First-principles data

Formula & Space group & Case & Theory & Result & experimental value \\
\hline
Co$_{2}$TlCl$_{6}$ & P$\bar{3}$1m & - & r²SCAN+U & volume 24 Å³ per atom & - \\
SnGeO$_{3}$ & R$\bar{3}$ & - & DFT-r2SCAN & volume 15 Å³ per atom & - \\
Zn$_{2}$PN$_{3}$ & Imm2 & - & DFT-r2SCAN & theoretical least direct gap 2.08 eV & - \\
CaLu2HfO6 & Pc & no spin & DFT-r2SCAN & volume 13 Å³ per atom & - \\
BiCaO$_{2}$Br & P2$_{1}$/m & - & vdW-DF3-opt2 & energy of formation -2.1 eV per atom & - \\
In$_{2}$RhEu & Cmcm & - & DFT-r2SCAN & theoretical band gap 0.0 eV & - \\
GaLa$_{2}$Ge$_{2}$ & Cmcm & - & DFT (LDA) & density 6.98 g/cm³; states at Fermi level 0.84 per eV per atom & - \\
Ga$_{3}$Mg & Pm$\bar{3}$m & - & DFT-PBE & energy of formation -0.1 eV per atom & - \\
Th$_{3}$Cr$_{2}$P$_{2}$O$_{4}$ & I4/mmm & - & DFT-r2SCAN & energy of formation -2.7 eV per atom & - \\
ScO$_{2}$H$_{2}$Br & C2/c & - & r²SCAN+rVV10 & net moment 0.0 μB per atom & - \\
RuReNb$_{2}$ & Fm$\bar{3}$m & - & DFT-PBE & energy of formation -0.2 eV per atom & - \\
LiEuGaS3 & C2/m & - & DFT-r2SCAN & theoretical band gap 0.5 eV & - \\
Co$_{3}$V$_{2}$TiSb$_{3}$ & Imm2 & - & DFT-PBE & largest atomic moment 1.09 μB; magnetisation 0.16 T; size of the spin polarisation at Fermi level 99 %; lead of parallel spins over the best other order 35 meV per magnetic atom & - \\
MnI2 & P-3m1 & - & r²SCAN+U & theoretical least direct gap 3.13 eV & MnI2 (P-3m1): band gap = 4.4 eV (film, 1 layer, scanning tunnelling microscopy and spectroscopy) \\
HfFe6Ge6 & P6/mmm & - & DFT-PBE & net moment 0.0 μB per atom & - \\
Ni(NH3)2Cl2 & C2/m & - & HSE06+D3 & largest atomic moment 1.66 μB; magnetisation 0.00 T; lead of parallel spins over the best other order -3 meV per magnetic atom & - \\
Ta2OsAl & F-43m & no spin & DFT-r2SCAN & density 15.04 g/cm³; cohesive energy 7.05 eV/atom; states at Fermi level 1.17 per eV per atom & - \\
Sn$_{2}$P$_{2}$Se$_{6}$ (tin selenohypodiphosphate) & P2$_{1}$/c & - & DFT-r2SCAN & energy of formation -0.3 eV per atom & - \\
UHfN2 & R-3m & - & DFT-r2SCAN & largest atomic moment 1.63 μB; magnetisation 0.47 T; size of the spin polarisation at Fermi level 8 %; lead of parallel spins over the best other order 4 meV per magnetic atom & - \\
HgTl$_{2}$I$_{4}$ & Pbam & - & r²SCAN+rVV10 & volume 40 Å³ per atom & - \\
Cr$_{3}$NF$_{5}$ & P1 & - & r²SCAN+U & energy of formation -2.2 eV per atom & - \\
NaMnF$_{3}$ (sodium manganese trifluoride) & Fddd & - & r²SCAN+U & volume 15 Å³ per atom & NaMnF3 (Pnma): volume = 12.76 Å³/atom (diffraction) \\
NaGe (sodium germanide) & C2/c & - & DFT-HSE06 & theoretical band gap 1.1 eV & - \\
TlAlF$_{4}$ (thallium tetrafluoroaluminate) & P2/c & - & DFT-r2SCAN & net moment 0.0 μB per atom & - \\